First-principles data

| crystal | space group | case | observed | theory | remark | volume [Å³/atom] |
|---|---|---|---|---|---|---|
| copper hafnium titanium antimonide (CuHfTiSb$_{3}$) | No. 25 | - | - | DFT (LDA) | - | 19.8 |
| tantalum niobium nitride (Ta$_{2}$NbN$_{3}$) | No. 46 | - | - | DFT (LDA) | - | 11.0 |
| GeSi3O8 | C2 | +1.2% uniaxial strain along [010] | - | AM05 | - | 13.7 |
| Ge$_{3}$As$_{4}$ | No. 215 | - | - | DFT-PBE | - | 24.1 |
| tantalum tungsten hafnium carbide (Ta$_{4}$WHf$_{2}$C$_{7}$) | No. 8 | - | - | DFT-PBE | - | 11.4 |
| intermetallic Be$_{12}$Pt | No. 139 | - | - | CHGNet 0.3.0 (machine-learned potential) | - | 8.4 |
| wurtzite indium nitride | No. 186 | - | volume = 15.39 Å³/atom (diffraction) | DFT (r2SCAN) | - | 15.6 |
| V$_{4}$HfS$_{5}$Se$_{5}$ | No. 156 | at 4 GPa | - | PBE+D3(BJ) | - | 17.1 |
| Ga3AlN4 | Cm | -1% biaxial strain in the (001) plane | - | GFN1-xTB (tight binding) | - | 12.7 |
| PbCdSSe | R3m | -2% uniaxial strain along [0001] | - | MACE-MPA-0 (machine-learned potential) | - | 25.0 |
| barium molybdenum antimonide (BaMoSb$_{2}$) | No. 139 | - | - | DFT-PBEsol | - | 27.9 |
| NaLiY2S4 | P-1 | C2/m order | - | DFT (r2SCAN) | - | 21.5 |
| intermetallic Ag$_{2}$MnSn | No. 225 | - | - | TPSS | - | 18.1 |
| indium aluminum nitride (InAlN$_{2}$) | No. 8 | -3% [100] uniaxial strain | - | MACE-MPA-0+D3(BJ) (machine-learned potential) | - | 12.6 |
| rhombohedral rubidium germanium iodide | - | (10$\bar{1}$0) in-plane biaxial strain of +3% | unstrained RbGeI3 (Pm-3m): volume = 43.07 Å³/atom (diffraction) | DFT-PBEsol | - | 40.9 |
| In$_{4}$PAs$_{2}$Sb | No. 156 | ordered P3m1 structure with 40% unlike-atom pairs | - | DFT (r2SCAN) | - | 29.4 |
| scandium iron germanide (Sc$_{6}$Fe$_{16}$Ge$_{7}$) | No. 225 | - | - | DFT-PBE | - | 13.7 |
| cubic BaTiO3 | Pm-3m | at 4.5 GPa | BaTiO3 (Pm-3m) at ambient pressure: volume = 12.89 Å³/atom (diffraction) | PET-OMat-S (machine-learned potential) | - | 12.8 |
| Ta$_{3}$CN$_{2}$ | No. 38 | +2.4% [100] uniaxial strain | - | DFT-PBEsol | - | 11.6 |
| hafnium zirconium sulfide (HfZr$_{2}$S$_{6}$) | No. 71 | - | - | PET-MAD-S 1.6 (machine-learned potential) | doubtful: it relaxed to a cell whose proportions differ from the given one's by over 8% | 20.1 |
| AuSbTeSe | No. 160 | - | - | DFT-PBEsol | - | 24.3 |
| hafnium titanium nitride (HfTi$_{5}$N$_{6}$) | No. 187 | - | - | DFT-PBE | - | 10.0 |
| Ge3Si7 | R3m | +3% biaxial strain in the (0001) plane | - | DFT-PBE | - | 22.4 |
| lead(II) chloride (PbCl$_{2}$) | No. 225 | -3% [110] uniaxial strain | unstrained PbCl2 (Pnma): volume = 25.91 Å³/atom (diffraction) | DFT-PBEsol | - | 27.5 |
| β-Si3N4 | P63/m | at 6 GPa | Si3N4 (P63/m) at ambient pressure: volume = 10.40 Å³/atom (295 K, diffraction) | PET-OMat-S (machine-learned potential) | - | 10.4 |
| indium monotelluride (InTe) | No. 160 | - | InTe (Fm-3m): volume = 29.22 Å³/atom (diffraction) | MACE-MPA-0+D3(BJ) (machine-learned potential) | - | 35.2 |
| alpha-gallium(III) oxide | No. 167 | - | Ga2O3 (C2/m): volume = 10.44 Å³/atom (273 K, diffraction) | GFN1-xTB (tight binding) | - | 10.4 |
| zirconium titanium silicide (ZrTiSi$_{2}$) | No. 26 | +0.5% [001] uniaxial strain | - | PET-OMAD-S (machine-learned potential) | - | 16.1 |
| magnesium zinc oxide (MgZn$_{3}$O$_{4}$) | No. 156 | (0001) in-plane biaxial strain of -1% | - | DFT-PBEsol | - | 11.7 |
| hcp niobium | - | - | Nb (Im-3m): volume = 17.98 Å³/atom (diffraction) | DFT (r2SCAN) | - | 18.5 |
| magnesium tin zinc oxide (MgSnZn$_{2}$O$_{4}$) | No. 12 | at 8 GPa | - | DFT-PBE | - | 11.3 |
| intermetallic Nd$_{3}$Y$_{5}$Fe$_{2}$Zn$_{2}$ | No. 216 | - | - | DFT-PBE | - | 25.1 |